1. ZrNbMo2 (P2/m): PBE+U calculated band gap 0.00 eV
2. tetragonal ordered CoSi<sub>0.5</sub>Ge<sub>0.5</sub> (#123), uniaxial strain ε = -2% along [110]: PBEsol calculated band gap 0.00 eV
3. hexagonal In<sub>7</sub>Sb (#187): PBEsol calculated band gap 0.00 eV
4. hexagonal WHfS<sub>4</sub> (#187), +1.6% biaxial strain parallel to (0001), zero out-of-plane strain: PBEsol calculated band gap 0.00 eV
5. ordered GeS<sub>0.5</sub>Se<sub>0.5</sub>, 2D form, isotropic in-plane strain of +2%: HSE06 calculated band gap 1.69 eV
6. tetragonal Ba<sub>2</sub>Ti<sub>2</sub>Fe<sub>2</sub>As<sub>4</sub>O (#139): rSCAN (remark: doubtful) calculated band gap 0.00 eV; vs experiment: band gap 0 eV (a metal, no gap)
7. diamond-cubic Ge (Fd-3m): HSE06 calculated band gap 0.60 eV
8. tetragonal La<sub>2</sub>MnAlO<sub>6</sub> (#123), under 8 GPa: HSE06 calculated band gap 0.00 eV
9. tetragonal ordered Sr<sub>0.5</sub>Ca<sub>0.5</sub>AlO<sub>3</sub> (#123), uniaxial strain ε = -1.5% along [001]: LDA (VWN) calculated band gap 0.00 eV
10. Co2InSb (C2/m): vdW-DF-C09 calculated band gap 0.00 eV
11. tetragonal Mn<sub>2</sub>PtNi<sub>5</sub> (#123), uniaxially strained by -3% along [100], zero transverse strain: PBEsol calculated band gap 0.00 eV
12. alpha-CsCl (Pm-3m): PBE calculated band gap 5.03 eV; vs experiment: band gap 8.0 eV
13. trigonal FeNiAsBr (#156): LDA calculated band gap 0.00 eV
14. tetragonal ordered AlP<sub>0.5</sub>Sb<sub>0.5</sub> (#115), uniaxial strain ε = +1.2% along [100]: PBE+D3 calculated band gap 0.54 eV
15. tetragonal PbSnF<sub>2</sub>I<sub>2</sub> (#99): HSE06@PBE calculated band gap 2.44 eV
16. monoclinic ScGaO<sub>3</sub> (#15): r2SCAN+rVV10 calculated band gap 3.29 eV
17. hexagonal LaCl<sub>3</sub> (#176), under 2 GPa: PBE0@PBE calculated band gap 7.49 eV; vs experiment: LaCl3 (P63/m) at ambient pressure: optical gap 6.53 eV (10 K, luminescence excitation spectrum)
18. monoclinic GeSi<sub>2</sub>N<sub>4</sub> (#9): mBJ calculated band gap 4.43 eV
19. orthorhombic Pb<sub>2</sub>ZrSnO<sub>6</sub> (#25), uniaxial strain ε = -0.75% along [100]: r2SCAN calculated band gap 3.19 eV
20. orthorhombic TaWC<sub>2</sub> (#25), biaxially strained by +2% in the (001) plane: rSCAN calculated band gap 0.00 eV
21. orthorhombic PdSeS (#29), biaxially strained by +0.8% in the (001) plane: HSEsol calculated band gap 0.26 eV; vs experiment: unstrained PdSeS (alloy, Pbca): band gap 0.65 eV
22. monoclinic ordered Zn<sub>0.5</sub>Cd<sub>0.5</sub>SnO<sub>3</sub> (#8), uniaxial strain ε = -2.25% along [001]: LAK calculated band gap 1.60 eV
23. GeBi<sub>2</sub>Te<sub>4</sub>, 2D form: HSE06@PBE calculated band gap 1.38 eV
24. defect chalcopyrite CdGa<sub>2</sub>Se<sub>4</sub>, +4.5% biaxial strain parallel to (001), zero out-of-plane strain: HSE06 calculated band gap 2.07 eV; vs experiment: unstrained CdGa2Se4 (I-4): band gap 2.43 eV (single crystal, photoelectric measurements)
25. Cr2CN (P-6m2): rSCAN calculated band gap 0.00 eV
26. Pb2SSe (R-3m): PBE0 calculated band gap 1.16 eV; vs experiment: PbS0.5Se0.5 (alloy, Fm-3m): band gap 0.33 eV (300 K)
27. rhombohedral ordered Sn<sub>0.3</sub>Ge<sub>0.4</sub>Si<sub>0.3</sub> (#160): r2SCAN+rVV10 calculated band gap 0.00 eV
28. hexagonal HfMoN<sub>2</sub> (#187), applied [11-20]–[0001] shear of +0.75%: PBEsol calculated band gap 0.00 eV
29. SiGe (R3m), +0.5% biaxial strain in the (0001) plane: r2SCAN calculated band gap 0.69 eV; vs experiment: Si0.5Ge0.5 (alloy, amorphous): optical gap 1.43 eV (film, hydrogenated a-Si,Ge:H, about 50 at.% Ge, magnetron sputtered, Tauc plot)
30. cubic ScN (#216), in the InN lattice: HSE06 calculated band gap 3.55 eV; vs experiment: unstrained ScN (Fm-3m): band gap 0.9 eV
31. monoclinic ordered Ta<sub>0.5</sub>Nb<sub>0.5</sub>N (#5), biaxially strained by +1% in the (010) plane: PBE calculated band gap 0.00 eV
32. CaZnCl<sub>4</sub>, 2D form: HSE06@PBE calculated band gap 5.55 eV